Calculated properties

Compound & Symmetry & System & Theory & Result & experiment \\
\hline
InPTeZn & R3m & - & MACE-MPA-0+D3(BJ) (machine-learned potential) & mean atomic volume 27.0 Å³ per atom & - \\
monoclinic ZrO2 & P21/c & -2.4% uniaxial strain along [010] & evGW0@r²SCAN & calculated direct band gap 5.712 eV & unstrained ZrO2 (monoclinic, P21/c): smallest direct gap = 5.3 eV (electron energy loss spectroscopy) \\
D022 NbAl3 & I4/mmm & - & r²SCAN-L & mean atomic volume 15.6 Å³ per atom & - \\
HfS$_2$Se$_2$Te & P$\bar{1}$ & - & r²SCAN+D3(BJ) & a-axis length 7.123 Å; b-axis lattice constant 7.180 Å; unit-cell edge length c 7.519 Å; density 5.799 g cm⁻³; average nearest-neighbor distance 2.615 Å & - \\
MgY2 & P4/mmm & - & r²SCAN & near-Fermi-level density of states (DOS, window half-width ≈ 0.4 eV) 1.235 states/eV per atom; frequency of the highest optical mode at Γ in the computed cell 227.7 cm⁻¹ & - \\
SrRuFeB2 & I-4m2 & - & HISS & calculated band gap 0.00 eV & - \\
CuAsSe & P-3m1 & - & HSE & mean atomic volume 21.7 Å³ per atom & CuAsSe (Pbcn): volume = 21.29 Å³/atom (diffraction) \\
PdCuAsO & P4/nmm & - & HSE & E$_{form}$ -0.20 eV/atom & - \\